Simulation summary

* antiperovskite La3InO: DFT-PBEsol ω_log 12.9 meV, twice the first moment of the Eliashberg function α²F(ω) 94 meV²
* Ca2LaZn in #63, (010) facet: r2SCAN+rVV10 E_vac − EF 3.0 eV
* V2WCr3 in #65: DFT (r2SCAN) E_form 0.1 eV atom⁻¹
* CuNi2TeO6 in #1, temperature: 300, mass of: Cu, mass: 107.9: Boltzmann equation in the hybrid HSE06, with Cu's mass set to 107.9 average fractional linewidth Γ/ω at T = 300 K from the HSE06 phonon BTE with a fictitious mass for one atomic species 1.86 %, coherence fraction κC/κL at 300 K (HSE06 phonon BTE, one element's mass changed) 3.34 %, HSE06-BTE ratio of four-phonon to total scattering for heat-conducting modes at T = 300 K, with the mass of one atomic species altered 6.8 %, MFP above which phonons carry half of the heat at 300 K (HSE06 Boltzmann transport, mass of one element altered) 49.0 nm
* BiInS2 in #166: DFT (r2SCAN) V/N 26 Å³ per atom
* AlS in R-3m: HSE06+D3 theoretical band gap 1.9 eV
* ScHf4N4 in I4/m: G0W0 from r2SCAN τe at 2 eV (G₀W₀) 6.8 fs, λ_IMFP of electrons at an energy of 2 eV (G0W0) 3.6 nm, λ_IMFP of electrons at an energy of 5 eV (G0W0) 0.5 nm, hot-hole lifetime at 2 eV (G0W0) 6.0 fs, hole λ_inel (2 eV, G₀W₀) 2.1 nm
* spinel ZnGa2O4 in #227: r2SCANh (remark: without LO-TO splitting) maximum zone-center phonon frequency (no LO-TO splitting) 725 cm^-1; vs measured: highest zone-centre phonon = 714 cm⁻¹ (Raman)